Calculated properties

orthorhombic Ca1 In2 Ni1 (space group No. 63) was studied in r2SCAN meta-GGA, where its calculated density equals 6.49 g/cm^3, its energy above the convex hull of competing phases equals 4 meV per atom, its cohesive energy equals 3.32 eV atom⁻¹ and its DOS at EF equals 0.46 per eV per atom.
tetragonal Ag7 Br48 Cs16 Nd8 V1 (space group No. 139) was studied in HSEsol (remark: 4f levels left out), where its calculated band gap Eg equals 0.96 eV.
Within r2SCAN meta-GGA, the (110) face of Mo is found to have a work function Φ of 4.58 eV. Experimentally, the (110) surface of Mo (Im-3m) has a work function of 4.95 eV ((110) face).
Within r2SCAN meta-GGA, tetragonal Cu1 Si2 Ti2 (space group No. 128) is found to have a calculated density of 5.05 g/cm^3, a cohesive energy of 5.10 eV atom⁻¹ and a DOS at EF of 0.494 per eV per atom.
tetragonal Be1 Ge1 Sb2 (space group No. 122) was studied in r2SCAN meta-GGA, where its cell volume per atom equals 25.4 Å³ per atom.
Within HSE06, as a correction to r2SCAN+rVV10, the (110) surface of Cu3TaTeSe2S (space group Cm) is found to have an ionization energy (HSE06) of 4.83 eV and a depth of the HSE06 conduction band minimum below the vacuum level of 2.71 eV.
Within r2SCAN meta-GGA, the (101) surface of γ-TiAl (space group P4/mmm) is found to have a work function Φ of 4.36 eV.
The (10-10) surface of CaY5In3 (space group P63/mcm) was studied in r2SCAN meta-GGA, where its E_surf equals 0.94 J m-2.
Within B3LYP, Si28C3P (space group I-43m) is found to have a calculated band gap Eg of 0.00 eV.
The (120) face of orthorhombic Bi1 Mo1 O4 (space group No. 52) was studied in r2SCAN meta-GGA, where its E_surf equals 0.64 J m-2.
The (110) face of cubic Rh2 Sb1 Sc1 (space group No. 225) was studied in r2SCAN meta-GGA, where its work function Φ equals 3.86 eV.
The (100) surface of TaPt3 (space group P21/m) was studied in r2SCAN meta-GGA, where its work function Φ equals 5.18 eV.
Within r2SCAN meta-GGA, the (103) face of tetragonal B2 Hf1 Ni2 (space group No. 139) (NSP calculation) is found to have an E_surf of 2.64 J m-2.
rhombohedral B3 Ba3 O9 Sc1 (space group No. 148) was studied in HSE06 hybrid DFT, where its calculated band gap Eg equals 6.28 eV.
Within r2SCAN meta-GGA, K2Na2Gd4Nb2O13 (space group C2/c) is found to have an E_f of -3.09 eV atom⁻¹.
cubic Cu2 O1 (space group No. 224) was studied in HSE06 hybrid DFT, where its calculated band gap Eg equals 2.03 eV. As measured, Cu2 O1 (Pn-3m) has a band gap of 2.1 eV (298 K).
Within r2SCAN meta-GGA, triclinic Be8 Ni1 S16 Zn7 (space group No. 1) (NSP calculation) is found to have an E_f of -0.98 eV atom⁻¹.
Ag2GeTeS2 (space group Cmc21) was studied in r2SCAN+rVV10, where its calculated density equals 5.37 g/cm^3, its energy above the convex hull of competing phases equals 46 meV per atom and its cohesive energy equals 3.37 eV atom⁻¹.
Within r2SCAN+U, orthorhombic CaSnO3 is found to have a calculated density of 5.55 g/cm^3 and an energy above the convex hull of competing phases of -24 meV per atom. As measured, it has a density of 5.572 g/cm³ (perovskite type, X-ray cell volume).
DyPt3Si2 (space group C2/m) was studied in r2SCAN meta-GGA (remark: 4f moments left out), where its magnetization M equals 0.00 μB per atom.
ZnTiNb2O8 (space group P2) was studied in HSE06 hybrid DFT, where its calculated band gap Eg equals 4.19 eV.
The (010) face of orthorhombic La4 Pt3 Te1 (space group No. 63) was studied in r2SCAN meta-GGA, where its work function Φ equals 3.41 eV.
Within r2SCAN meta-GGA, monoclinic K3 La1 O8 P2 (space group No. 11) is found to have a shear modulus of 25 GPa and an elastic modulus of 65 GPa.
The (10-14) face of rhombohedral P1 S1 Y2 (space group No. 166) was studied in r2SCAN meta-GGA, where its work function Φ equals 2.67 eV.